compound & symmetry & system & theory & remark & result & measured \\
\hline
InNO3 & R3m & - & LAK & doubtful & conduction-band effective mass 1.61 m₀ & - \\
Pb2SSe & P4/mmm & - & DFT-r2SCAN & doubtful: it includes the strain energy of another functional's geometry & enthalpy of formation -0.66 eV per atom & - \\
Mg3CuO4 & Pm-3m & +1% biaxial strain in the (001) plane, other dimensions held & DFT-r2SCAN & - & ⟨dNN⟩ 2.096 Å; shortest center-to-vertex distance in the Cu coordination polyhedron 2.096 Å; longest Cu bond length in the first coordination shell 2.117 Å & - \\
TlGaSSe & R3m & - & SevenNet-l3i5 (machine-learned potential) & - & enthalpy of formation -0.46 eV per atom & - \\
Ir2Cu3Al3 & C2/m & - & DFT-PBEsol & - & mean atomic volume 13.0 Å^3/atom & - \\
zinc germanium nitride (ZnGeN2) & Pna21 & on the lattice of ZnSiN2 & DFT-PBE & - & conduction-band effective mass 0.21 m₀ & - \\
GeSi5N8 & I-4 & - & DFT (LDA) & - & εs 9.7 & - \\
tetragonal zirconium oxysulfide & - & -3.6% biaxial strain in the (110) plane & GLLB-SC & - & conduction-band effective mass 0.39 m₀ & - \\
wurtzite mercury sulfide & - & - & DFT-PBEsol & doubtful: it includes the strain energy of another functional's geometry & total-energy difference E − E_Cmcm -216.3 meV/atom & - \\
B8 magnesium telluride & - & at 3 GPa & DFT-PBE & - & mean atomic volume 25.2 Å^3/atom & MgTe (P63mc) at ambient pressure: volume = 33.00 Å³/atom (diffraction) \\
Ge3Si3C2 & Pmm2 & +3.6% biaxial strain in the (001) plane & PBE+D3(BJ) & - & DOS near EF (about ±0.4 eV) 0.113 states/eV per atom & - \\
RuRhAl2 & P4/mmm & -1% uniaxial strain along [110] & MACE-MPA-0 (machine-learned potential) & - & mean atomic volume 13.5 Å^3/atom & - \\